- MnO2 [P4_2nm, no. 102], neutral Mn vacancy (V_Mn), 36 atoms/cell: RPBE+U (remark: doubtful: the moment doesn't fit the electron count, so bands are partly filled on this k-mesh) calculated widest gap near the Fermi level 0.529 eV, calculated gap between filled and empty levels 0.000 eV; vs experiment: undoped MnO2 (P42/mnm): band gap = 0.26 eV (powder)
- ordered Si0.25Ge0.75 [P-4m2, no. 115], Bi substituting for Si (Bi_Si), 1 of 8 replaced: r2SCAN+rVV10 calculated widest gap near the Fermi level 0.427 eV, calculated gap between filled and empty levels 0.000 eV